| crystal | space group | system | method | remark | V/N [Å^3/atom] | measured |
|---|---|---|---|---|---|---|
| monoclinic Ba2SrTi3O9 | Pm, #6 | +1.6% isotropic strain within the (001) plane | PBE | - | 13 | - |
| rhombohedral RbYS2 | R-3m, #166 | - | PET-MAD-S 1.6 (machine-learned potential) | - | 27 | volume 26.95 Å³/atom (302 K, diffraction) |
| monoclinic Ta5NbC3 | Cm, #8 | -3% isotropic strain within the (100) plane | PBEsol | - | 13 | - |
| hexagonal ordered W0.5Mo0.5SSe | P-6m2, #187 | +1.2% isotropic strain within the (0001) plane | rev-vdW-DF2 | - | 20 | - |
| SnSi2CGe2 | P3m1 | - | PBEsol | - | 19 | - |
| VNbO4 | Pc | -1.6% biaxial strain in the (001) plane | PBEsol | - | 11 | - |
| tetragonal ordered Ba0.5Ca0.5HfO3 | I4mm, #107 | - | r2SCAN | - | 14 | - |
| orthorhombic CoNiCu2 | Pmm2, #25 | - | EAM (force field) | - | 12 | - |
| trigonal In6As5N | P31m, #157 | +2.4% isotropic strain within the (0001) plane | r2SCAN | - | 27 | - |
| ZrSi5C6 | P3m1 | - | WC | - | 11 | - |
| tetragonal VMoO5 | P4/n, #85 | - | r2SCAN | - | 13 | volume 13.30 Å³/atom (diffraction) |
| orthorhombic CoNi2Al2 | Imm2, #44 | - | PBE | - | 12 | - |
| PbSnS2 | P3m1 | - | rev-vdW-DF2 | - | 32 | - |
| orthorhombic NaTlZn2Cl6 | Pmm2, #25 | under 5 GPa | PBEsol | - | 21 | - |
| cubic CdPt7 | Fm-3m, #225 | - | PET-OMat-S (machine-learned potential) | - | 16 | - |
| monoclinic CaBrCl | P2/m, #10 | -2.4% isotropic strain within the (001) plane | PBEsol | - | 29 | - |
| orthorhombic ordered Hf0.25Ti0.75 | Imm2, #44 | [100] axis strained uniaxially by -2.4% | PBEsol | - | 18 | - |
| trigonal NbSi7C8 | P3m1, #156 | - | SevenNet-0 (machine-learned potential) | - | 11 | - |
| MoIrGe2 | P21 | - | LDA | - | 15 | - |
| orthorhombic ZrWMo2S8 | Pmm2, #25 | [100] axis strained uniaxially by -2% | GFN1-xTB (tight binding) | doubtful: it relaxed to a cell whose proportions differ from the given one's by over 8% | 18 | - |
| rhombohedral TlBiSeTe | R3m, #160 | -2% isotropic strain within the (0001) plane | PBEsol | - | 31 | - |
| tetragonal InPS4 | I-4, #82 | - | r2SCAN | - | 25 | volume 23.87 Å³/atom (diffraction) |
| orthorhombic HfCrN | Cmmm, #65 | - | PET-OMat-S (machine-learned potential) | - | 13 | - |
| rutile PdO2 | - | - | CHGNet 0.3.0 (machine-learned potential) | - | 11 | - |
| monoclinic Cs6ZnSnS6 | Cm, #8 | - | PET-MAD-S 1.6 (machine-learned potential) | - | 37 | - |
| L10 FeNi | - | - | EAM (force field) | - | 10 | volume 11.49 Å³/atom (diffraction) |
| tetragonal Rb3NbTe4 | I-42m, #121 | - | MACE-MPA-0+D3(BJ) (machine-learned potential) | - | 53 | - |
| GeSi3 | P-4m2 | - | PET-MAD-S 1.6 (machine-learned potential) | - | 21 | - |
| Na2Mn3TaO8 | R-3m | - | MACE-MPA-0 (machine-learned potential) | not the ground state | 13 | - |
| rhombohedral InGaO3 | R-3, #148 | -1.2% isotropic strain within the (0001) plane | PET-MAD-S 1.6 (machine-learned potential) | - | 11 | unstrained InGaO3 (P63/mmc): volume 11.42 Å³/atom (diffraction) |
| orthorhombic ordered Rb0.5K0.5AlH4 | Cmmm, #65 | - | PBEsol | - | 12 | - |
| rhombohedral VTaC2 | R-3m, #166 | - | PBE | - | 10 | - |